First-principles data

PBEsol+U gives Mn₃B₇O₁₃Br (F4̄3c, cubic) (uud state) a largest on-site spin moment of 4.163 μB and an E − E(FM start) of -0.685 meV per Mn atom. HISS gives RuF₂Br₂ (Cmmm, orthorhombic) (remark: not the ground state) a largest on-site spin moment of 1.440 μB. HSE06 hybrid DFT gives CdMnTe₂ (Cm, monoclinic) a largest on-site spin moment of 4.486 μB. In experiments on Ca2CrSbO6 (P21/c), the ordered moment is 2.6 μB (for Cr, low-temperature neutron powder diffraction). optB86b-vdW+U gives Ca₂CrSbO₆ (C2/m, monoclinic) (parallel magnetic moments) a largest on-site spin moment of 2.885 μB. mBEEF predicts that Ag₂CoSiTe₄ (I4̄2m, tetragonal) (ε_biax = +2.4% in the (001) plane, all other strains zero) has a largest on-site spin moment of 2.347 μB. HSE06 hybrid DFT gives rutile vanadium dioxide (P4₂/mnm, tetragonal) (-1.5% [110] uniaxial strain) a largest on-site spin moment of 1.025 μB. mTASK gives CsFeF₆ (R3̄m, rhombohedral) a largest on-site spin moment of 2.799 μB. r2SCAN meta-GGA predicts that trirutile copper(II) tantalate has a largest on-site spin moment of 0.693 μB. HSE06 hybrid DFT predicts that NaTiHfTe4 (Cm) (on the lattice of NaCrHfTe4) has a largest on-site spin moment of 0.946 μB. HSE06 hybrid DFT gives CaLa₂RhO₆ (R3̄, rhombohedral) (-0.75% isotropic strain within the (0001) plane) a largest on-site spin moment of 0.748 μB. HSE06 hybrid DFT gives CrPd₅Te (P4/mmm, tetragonal) (at a pressure of 8 GPa) a largest on-site spin moment of 3.786 μB. HSE06+D3(BJ) predicts that CuAgIrBr₆ (R3, rhombohedral) (+1.2% isotropic strain within the (0001) plane) has a largest on-site spin moment of 0.352 μB. HSE06 hybrid DFT predicts that Cs₂CrF₂I₄ (I4/mmm, tetragonal) has a largest on-site spin moment of 2.996 μB. HSE06 hybrid DFT gives NbZrTi₂O₈ (P422, tetragonal) a largest on-site spin moment of 0.793 μB. HSE06 hybrid DFT predicts that BaIrSiO₆ (P312, trigonal) (applied [0001]–[112̄0] shear of +2.25%) has a largest on-site spin moment of 1.582 μB. HSE06 hybrid DFT gives CaMg₂CrSe₄ (Fmmm, orthorhombic) (remark: not the ground state) a largest on-site spin moment of 3.689 μB. When SrFeO3 (Pm-3m) is measured, the ordered moment is 2.96 μB (for Fe, at 2 K, by neutron diffraction, on a single crystal). HSE06 hybrid DFT predicts that cubic strontium ferrate(IV) (spin spiral with a rotation angle of 120°) has a largest on-site spin moment of 3.534 μB. r2SCAN meta-GGA predicts that Ru₂FeAl (Fm3̄m, cubic) (parallel magnetic moments) has a largest on-site spin moment of 3.029 μB. HSE06 hybrid DFT gives Ag₂MnWO₆ (R3, rhombohedral) a largest on-site spin moment of 2.970 μB and a median optical excitation energy of 5.702 eV. DFT-LDA gives manganese molybdate (MnMoO₄) (C2/c, monoclinic) (remark: not the ground state) a largest on-site spin moment of 4.372 μB. When unstrained Sr2IrO4 (tetragonal layered perovskite, I41/acd) is measured, the ordered moment is 0.36 μB (single crystal, for Ir, single-crystal neutron scattering). HLE16 predicts that Sr2IrO4 (P4/mmm) (-2% biaxial strain in the (100) plane) has a largest on-site spin moment of 1.618 μB. As measured, SrMnBi2 (I4/mmm) has an ordered moment of 3.75 μB (for Mn, at 10 K, by neutron diffraction, on a single crystal). N12 predicts that SrMnBi₂ (I4̄m2, tetragonal) (at a pressure of 6 GPa) has a largest on-site spin moment of 3.213 μB. Hartree-Fock gives cubic perovskite TlNiF₃ (Pm3̄m, cubic) (ε_biax = +2% in the (110) plane, all other strains zero) (remark: doubtful: the result may have an error that comes from the set-up or the analysis) a largest on-site spin moment of 1.923 μB. In experiments on unstrained Fe (fcc, Fm-3m), the ordered moment is 0.7 μB (for Fe, metastable fcc phase). DFT-LDA gives iron (Fe) (Fm3̄m, cubic) (+1.5% [111] uniaxial strain) (remark: doubtful) a largest on-site spin moment of 0.000 μB. r2SCAN meta-GGA predicts that BaNiSe₂O₈ (R3̄, rhombohedral) has a largest on-site spin moment of 1.701 μB and a median optical excitation energy of 9.957 eV. HSE06 hybrid DFT predicts that Mn₂AlGaN (P4/mmm, tetragonal) has a largest on-site spin moment of 3.692 μB. DFT-LDA predicts that MnBAsO (Pmc2₁, orthorhombic) (at a pressure of 12 GPa) has a largest on-site spin moment of 3.358 μB. Measurements on NiTa2O6 (P42/mnm) find an ordered moment of 1.6 μB (for Ni, 1.5 K, neutron powder diffraction). r2SCAN meta-GGA predicts that NiTa2O6 (Cmmm) (remark: not the ground state) has a largest on-site spin moment of 1.670 μB. TASK predicts that ordered MgMnS₁.₅Se₀.₅ (R3m, rhombohedral) (remark: not the ground state) has a largest on-site spin moment of 4.551 μB. HSE06 hybrid DFT gives Cu2Cr3TaS8 (R-3m) (remark: not the ground state) a largest on-site spin moment of 2.964 μB. HSE06 hybrid DFT gives neptunium trihydride (NpH₃) (P3̄m1, trigonal) (ε_biax = +3.6% in the (0001) plane, all other strains zero) (remark: doubtful: the result may have an error that comes from the set-up or the analysis) a largest on-site spin moment of 2.925 μB. GGA-PBEsol gives Mg₃VO₄ (Cmmm, orthorhombic) (remark: doubtful: two programs disagree under PBEsol) a largest on-site spin moment of 2.351 μB.